{"formula": "As1 Nb1 Ti1", "sg": "No. 62", "xc": "r²SCAN", "mean atomic volume [Å³ per atom]": 16.7}
{"formula": "Na2Ta4O11", "sg": "R-3c", "experimental value": "volume 11.99 Å³/atom (diffraction)", "xc": "r²SCAN", "mean atomic volume [Å³ per atom]": 12.0}
{"formula": "Na3MoO4", "sg": "Pmn21", "xc": "r²SCAN+U", "mean atomic volume [Å³ per atom]": 15.5}
{"formula": "Sc3Al", "sg": "P63/mmc", "xc": "r²SCAN", "mean atomic volume [Å³ per atom]": 21.8}
{"formula": "F5 In1 Sr1", "sg": "No. 15", "xc": "r²SCAN", "mean atomic volume [Å³ per atom]": 12.7}
{"formula": "CuNbTe2", "sg": "P21/m", "xc": "r²SCAN+rVV10", "mean atomic volume [Å³ per atom]": 22.3}
{"formula": "BaSrAlSbO6", "sg": "F-43m", "xc": "r²SCAN", "mean atomic volume [Å³ per atom]": 12.2}
{"formula": "Mn1 O12 P4", "sg": "No. 60", "xc": "r²SCAN+U", "mean atomic volume [Å³ per atom]": 13.3}